Ca4ZnO5 in I4/mmm, +1.6% uniaxial strain along [001] by PBE → V/N 13.6 A^3/atom
ZrSiC$_2$ in P3m1, #156 by revPBE (remark: doubtful) → harmonic mean of the directional hole effective masses 1.180 m₀
chalcopyrite SnZnAs$_2$ by HSE06 → theoretical band gap E$_g$ 0.59 eV; vs measured: band gap = 0.7 eV (polycrystal, thermal gap from Arrhenius slope of high-temperature conductivity)
ScAl3N4 in P-43m by PET-OMAD-S (machine-learned potential) → formation energy -1.46 eV per atom
cadmium mercury zinc selenide Cd$_2$HgZn$_3$Se$_6$ in P3m1, #156 by PBEsol → unit-cell parameter a 4.135 Å, lattice parameter c 20.57 Å, mass density 5.972 g cm⁻³, mean nearest-neighbour distance 2.517 Å
InGa2P3 in I-4m2, -2.4% uniaxial strain along [100] by r2SCAN (remark: doubtful) → CBM effective mass 0.13 m₀
tantalum tungsten molybdenum nitride TaW$_2$MoN$_4$ in P3m1, #156 by PBEsol → theoretical band gap E$_g$ 0.00 eV
Ba$_2$H$_6$CoO$_6$ in P2$_1$/c, #14, biaxial ε$_∥$ = +2.4%, (010) plane by SevenNet-l3i5 (machine-learned potential) → strain energy per atom 2.261 meV per atom, ⟨σ$_∥$⟩ (tension positive) 1.277 GPa
Mg$_2$SbCl in P3m1, #156 by PBEsol → min. optical phonon freq. at Γ (imag. as negative) 41.91 cm⁻¹
tin germanide SnGe in I$\bar{4}$m2, #119, under uniaxial strain of +3.6% in the [110] direction, other dimensions fixed by PBEsol → density of states N(E) averaged over approximately E$_F$ ± 0.2 eV 0.456 states/eV per atom, mean magnitude of the group velocity on the Fermi surface 12.36 10⁵ m/s, uniaxial stress σ (positive in tension) 3.962 GPa
Ba-Sr-Fe compound BaSrFe$_4$ in C222$_1$, #20 by PBE → highest spin moment of any atom 1.880 μ_B
potassium magnesium hafnium oxide K$_2$MgHfO$_4$ in C2/m, #12 by PBEsol → unit-cell parameter a 12.23 Å, b-axis length 3.194 Å, lattice parameter c 5.533 Å, mass density 5.358 g cm⁻³, mean nearest-neighbour distance 2.241 Å, cell angle beta (conventional cell) 98.44 °